Computed values

calcium zinc silicide (CaZnSi) (C2/m); hybrid DFT (HSE06); volume 20.0 Å³ per atom
strontium lanthanum silver germanide (SrLaAg$_{2}$Ge$_{2}$) (P$\bar{3}$m1); DFT (r2SCAN); lowest optical phonon at the zone centre (negative if imaginary) 64.05 cm⁻¹
intermetallic Zr$_{2}$V$_{3}$Cr (R$\bar{3}$m); hybrid DFT (HSE06) (remark: without LO-TO splitting); highest zone-center phonon frequency 261 cm⁻¹
In$_{3}$AlSbAs$_{3}$ (Pm); hybrid DFT (HSE06); density 5.232 g/cm³; mean distance to the nearest neighbour 2.584 Å; lattice constant a 6.100 Å; lattice constant b 4.312 Å; lattice constant c 8.662 Å; β of the conventional cell 90.19 °
Cu2Al2SO3 (Cm); DFT-PBEsol (remark: without LO-TO splitting); highest zone-center phonon frequency 637 cm⁻¹
Ta2Nb3WC6 (P3m1); DFT-PBEsol; volume 10.9 Å³ per atom
gallium chloride (GaCl) (Cmcm), uniaxially strained by +0.8% along [001]; r2SCAN+D3(BJ) (remark: doubtful: it relaxed to a cell whose proportions differ from the given one's by over 8%); volume 25.3 Å³ per atom
calcium zinc silver silicide (CaZnAgSi$_{2}$) (I$\bar{4}$m2); hybrid DFT (HSE06) (remark: doubtful: it includes the strain energy of another functional's geometry); formation energy -0.29 eV per atom
RuGa2Al6 (P-62m); DFT-PBEsol; elastic constant C33 130.1 GPa; elastic constant C44 44.02 GPa; Poisson's ratio (Hill average) 0.284; longitudinal speed of sound in a polycrystal 5.901 km/s; transverse speed of sound in a polycrystal 3.240 km/s; elastic Debye temperature 428.3 K
calcium copper gallium germanide (CaCu$_{2}$GaGe) (I4mm); SG4; density of states within about 0.2 eV of the Fermi level 0.411 states/eV per atom
magnesium hafnium nitride (MgHfN$_{2}$) (I4$_{1}$/amd); DFT-PBEsol; lowest optical phonon at the zone centre (negative if imaginary) 134.1 cm⁻¹
gold magnesium gallium oxide (AuMg$_{2}$GaO$_{4}$) (I$\bar{4}$2m); rSCAN; calculated band gap 0.29 eV
platinum nickel silicide (PtNi$_{2}$Si$_{4}$) (R$\bar{3}$m), under 3 GPa pressure; BLYP; volume 14.4 Å³ per atom
intermetallic V$_{2}$Pd (P4/nmm), under 2 GPa pressure; hybrid DFT (HSE06) (remark: doubtful: the k-mesh, or the interpolation on it, may be too coarse); lowest optical phonon at the zone centre (negative if imaginary) 76.39 cm⁻¹
KBrF$_{2}$ (R$\bar{3}$m); DFT (r2SCAN); formation energy -1.93 eV per atom
mercury telluride (HgTe) (F$\bar{4}$3m); AM05; volume 35.2 Å³ per atom [measured: volume = 34.01 Å³/atom (diffraction)]
KGeNO (Pmmn); DFT-PBEsol; lowest optical phonon at the zone centre (negative if imaginary) -365.1 cm⁻¹
Cd4S3Te (Cm), -0.5% uniaxial strain along [100]; DFT (r2SCAN); energy relative to the unstrained cell 0.092 meV/atom; uniaxial stress, positive in tension -0.214 GPa
barium magnesium germanide (BaMgGe) (F$\bar{4}$3m); DFT (r2SCAN); highest zone-centre vibration of the computed cell 198.3 cm⁻¹; energy of mixing from Mg2Ge and Ba2Ge in the Fm-3m structure 59.97 meV/atom
hafnium niobium titanium nitride (HfNb$_{2}$TiN$_{2}$) (Pm); hybrid DFT (HSE06); volume 13.4 Å³ per atom
BaSi2 (P4332), +0.5% uniaxial strain along [001]; SevenNet-l3i5 (machine-learned potential); volume 25.9 Å³ per atom [measured: unstrained BaSi2 (P-3m1): volume = 25.20 Å³/atom (diffraction)]
Ba2Zn3Si (P-6m2); r2SCAN+SOC; formation energy -0.32 eV per atom
indium silicide (InSi$_{5}$) (P4/mmm); LAK; volume 16.9 Å³ per atom
strontium lead hafnium oxide (SrPbHf$_{2}$O$_{6}$) (Imm2); DFT (r2SCAN); volume 13.8 Å³ per atom